DFT results

crystal	space group	case	method	remark	result	experiment
H₂InFeSe₄	Pm, monoclinic	-	r²SCAN	-	mean density of states in a window of roughly ±0.4 eV centred on EF 0.336 states/eV per atom	-
Ge₂Sn₅C₅	P3m1, trigonal	-	PBE	-	mean density of states in a window of roughly ±0.4 eV centred on EF 0.313 states/eV per atom	-
TiZn2	P63/mmc	on the lattice of TiMn2	PBE	-	mean density of states in a window of roughly ±0.4 eV centred on EF 0.642 states/eV per atom; spin polarisation in the vicinity of the Fermi level -17.21 %; largest atomic spin magnetic moment 0.800 Bohr magnetons	-
Sb	P6₃/mmc, hexagonal	-	PBE+D3(BJ)	-	mean density of states in a window of roughly ±0.4 eV centred on EF 0.651 states/eV per atom; relative energy E_rel (reference: Pm3̄m structure) 200.7 meV per atom	-
A-site-ordered perovskite Ti₄Cu₃CaO₁₂	-	+1.5% biaxial strain in the (111) plane	LDA	-	mean density of states in a window of roughly ±0.4 eV centred on EF 0.361 states/eV per atom; largest atomic spin magnetic moment 0.000 Bohr magnetons	unstrained Ti4Cu3CaO12 (Im-3): ordered moment = 0.796 μB (for Cu, 2 K, four-circle neutron diffraction)
Pt₆MgBaO₈	Pm3̄, cubic	-	TPSS	doubtful	mean density of states in a window of roughly ±0.4 eV centred on EF 0.240 states/eV per atom	-
CuGe₂N₃	Cmc2₁, orthorhombic	-2.4% biaxial strain in the (001) plane, other dimensions held	PBEsol	-	mean density of states in a window of roughly ±0.4 eV centred on EF 0.029 states/eV per atom	-
PdPt₂Ni₉	P4/mmm, tetragonal	-	r²SCAN	-	mean density of states in a window of roughly ±0.4 eV centred on EF 1.183 states/eV per atom; spin polarisation in the vicinity of the Fermi level -74.56 %; largest atomic spin magnetic moment 0.878 Bohr magnetons	-